CoAu₂Ag (space group Pmm2), +1.5% biaxial strain in the (001) plane, other dimensions held; DFT-LDA; magnetic moment 0.4 μ_B/atom
RbCuScN₂ (space group P4̄m2), +3% uniaxial strain along [100]; DFT-LDA; magnetic moment 0.0 μ_B/atom
NaMn2InTe4 (space group I-42m); PBEsol+U; magnetic moment 0.0 μ_B/atom
LuPrSn₆ (space group P4/mmm), +1.6% biaxial strain in the (001) plane; GGA-PBE; magnetic moment 0.3 μ_B/atom
CaMn₂Te₃ (space group P3̄m1); GGA-PBE (remark: not the ground state); magnetic moment 1.6 μ_B/atom
Fe₂Pt₃ (space group R3̄m), spins ferromagnetic; PW91; magnetic moment 1.1 μ_B/atom
Mn₂OSe (space group P6̄m2), at 6 GPa; GGA-PBE (remark: doubtful); magnetic moment 1.6 μ_B/atom
InFeSeTe (space group P3m1); DFT-LDA; magnetic moment 0.5 μ_B/atom
1T-Li₂MnO₂, +1% uniaxial strain along [0001]; DFT-LDA; magnetic moment 1.0 μ_B/atom
HfVN₂ (space group P4/mmm); GGA-PBE (remark: doubtful); magnetic moment 0.3 μ_B/atom
Cs₂LiOs₂O₆ (space group R3̄); DFT-LDA; magnetic moment 0.0 μ_B/atom
D022 Mn₃Ga (space group I4/mmm); DFT-LDA; magnetic moment 0.4 μ_B/atom [experiment: saturation moment per atom 0.25 μB (tetragonal D0_22, approximate value)]
MnPS3 (space group C2/m), +2% biaxial strain in the (001) plane, other dimensions held; r²SCAN; magnetic moment 0.0 μ_B/atom
ZrMn₂ (space group Fd3̄m); SCAN; magnetic moment 1.0 μ_B/atom
Ba₂Zr₂V₃O₁₂ (space group R3̄); vdW-DF-cx; magnetic moment 0.2 μ_B/atom
Zr₂Fe₃Ge (space group P6₃/mmc); GGA-PBE; magnetic moment 0.7 μ_B/atom
SrEu₃Ge₆Si₂ (space group C2); PBE+U; magnetic moment 0.0 μ_B/atom
ordered MnP₀.₅As₀.₅ (space group Pmc2₁), +1.5% biaxial strain in the (001) plane, other dimensions held; GGA-PBE; magnetic moment 0.8 μ_B/atom
CrMoC₂ (space group R3̄m), +1% biaxial strain in the (0001) plane; GGA-PBE; magnetic moment 0.4 μ_B/atom
MnFeSe₂ (space group P4̄m2), -1.2% biaxial strain in the (001) plane; GGA-PBE; magnetic moment 0.8 μ_B/atom
TaReS2Se2 (space group P3m1); PBE+D3(BJ); magnetic moment 0.0 μ_B/atom
VO (space group I4/mmm), +1.8% shear strain between [110] and [001]; GGA-PBE; magnetic moment 0.0 μ_B/atom
Li₂MnF₆ (space group P3̄1c); GGA-PBE; magnetic moment 0.3 μ_B/atom
La2ScTiO6 (space group P4/mmm); GGA-PBEsol (remark: doubtful); magnetic moment 0.0 μ_B/atom
Fe2CoPd (space group I4/mmm); GGA-PBE; magnetic moment 1.9 μ_B/atom
L10 NiFe (space group P4/mmm); GGA-PBEsol; magnetic moment 1.6 μ_B/atom [experiment: Fe0.5Ni0.5 (alloy, Fm-3m): saturation moment per atom 1.69 μB (experimental value quoted from Swartzendruber et al.)]
Hf₅CrN₆ (space group P4/mmm); SCAN; magnetic moment 0.2 μ_B/atom
Mg2Ni2Ta2O9 (space group P-3c1); r²SCAN; magnetic moment 0.0 μ_B/atom
V₂O₅ (space group I4/mmm), on the lattice of Ta2O5; PW91; magnetic moment 0.0 μ_B/atom
VTe₂, isolated sheet; r²SCAN (remark: doubtful); magnetic moment 0.4 μ_B/atom
VFe (space group Cmmm), on the lattice of MoFe; PBE+rVV10L; magnetic moment 0.0 μ_B/atom [experiment: unstrained VFe (CuZn type, Pm-3m): saturation moment per atom 0.49 μB (0 K, ordered state)]
Ba₂MnHgS₄ (space group P4/mmm), spins ferromagnetic; DFT-LDA; magnetic moment 0.5 μ_B/atom